Simulation summary

GAM predicts that Pt2Te2Cl3F (P1) (remark: doubtful) has a mean electronic dielectric constant ε∞ of 9.078 and a direction-averaged n(0) of 3.013.

MS0 predicts that La3S12Sc4Y (Pm) has a V/N of 23 Å³ per atom.

r2SCAN+rVV10 gives Se3SiSn (P21/c) a conduction-band effective mass of 0.55 m₀.

HSE06 gives AsCa2Cu2P (P-6m2) (under uniaxial strain of -1.6% in the [1-100] direction) (remark: doubtful) a calculated bandgap energy of 0.5 eV.

PET-OMat-S (machine-learned potential) predicts that Be2Zn2S3Se (Pm) has a lowest Γ-point phonon frequency excluding acoustic modes (imaginary reported as negative) of 61.11 cm-1.

PET-MAD-S 1.6 (machine-learned potential) gives B19 PdTi (Pmma) (biaxial ε∥ = -1.2%, (100) plane) a V/N of 15 Å³ per atom. In the lab, unstrained PdTi (Pm-3m) shows a volume of 16.08 Å³/atom (diffraction).

HSE06 predicts that Lu4N2SSn (P-6m2) has a calculated bandgap energy of 0.0 eV.

mBEEF predicts that tetragonal O3SrZr has a V/N of 14 Å³ per atom. In experiments on O3SrZr (Pnma), the volume is 13.79 Å³/atom (diffraction).